Task: estimate the HSE06 result for cesium rubidium thallium chloride (CsRb₂TlCl₄) [No. 10].
Answer: calculated band gap Eg 5.19 eV

Q: What does r2SCAN give for AuInSn [P42/mmc]?
A: The mean density of states in a window of roughly ±0.2 eV centred on EF is 0.319 states/eV per atom, the isotropically averaged Drude plasma energy is 6.543 eV, the intraband plasma frequency ωp (E ∥ ab) is 6.646 eV, the ωp ∥ c is 6.331 eV, the direction-averaged ρλ is 13.19 10⁻¹⁶ Ω m² and the ρ0λ within the basal plane is 12.82 10⁻¹⁶ Ω m².

Q: What does PET-OMat-S (machine-learned potential) give for Sr4ZnAl [P4/mmm]?
A: The lowest q = 0 optical phonon frequency ν_opt (minus sign if imaginary) is 36.24 1/cm.

Task: estimate the PBEsol result for tin mercury lead sulfide (Sn₃HgPb₂S₆) [No. 162] (remark: doubtful: the cell and its end members may not have kept one structure).
Answer: enthalpy of mixing ΔH_mix from the P-3m1 end members SnHgS₂ and SnPbS₂ 22.31 meV atom⁻¹

Task: estimate the PBEsol result for SnSi₃O₈ [No. 65].
Answer: lowest q = 0 optical phonon frequency ν_opt (minus sign if imaginary) 175.6 1/cm, average lattice thermal conductivity at 300 K 23.06 W/mK and orientation-averaged phonon thermal conductivity at 300 K for isotopically pure material 23.70 W/mK

Task: estimate the PBEsol result for the Mg-Y-Au compound MgYAu₂ [No. 225].
Answer: mean density of states in a window of roughly ±0.2 eV centred on EF 0.534 states/eV per atom, ⟨vF⟩ 7.262 10⁵ m/s, Hill shear modulus 21.09 GPa, Young's modulus (Voigt–Reuss–Hill average) 58.93 GPa, C11 123.9 GPa and C12 81.05 GPa

Task: estimate the HSE06 result for CaYIr4 [F-43m] (+1% biaxial strain in the (001) plane).
Answer: calculated band gap Eg 0.00 eV

Task: estimate the PBEsol result for sodium copper antimonide (Na₅CuSb₂) [No. 166] (remark: doubtful: two programs disagree under PBEsol).
Answer: c-axis component of the lattice thermal conductivity tensor at 300 K 0.735 W/mK

Q: What does CHGNet 0.3.0 (machine-learned potential) give for Hf3ZrTi2Au3Cu3 [Cmm2]?
A: The volume per atom is 17.8 Å³ per atom.

Q: What does PET-OMat-S (machine-learned potential) give for magnesium mercury zinc telluride (MgHg₃ZnTe₅) [No. 160] (external pressure of 6 GPa) (remark: without LO-TO splitting)?
A: The top zone-centre optical mode is 300 1/cm.

Q: What does r2SCAN+D4 give for Al₅As₂P₃ [No. 160] (-1.5% (0001) biaxial strain)?
A: The volume per atom is 20.8 Å³ per atom.

Task: estimate the r2SCAN+rVV10 result for fluorite-type PtAl2 [Fm-3m].
Answer: ΔHf -0.95 eV atom⁻¹
As measured, it has a formation enthalpy of -252 kJ/mol, or -0.8706 eV/atom (quoted from the de Boer and Pretorius compilations).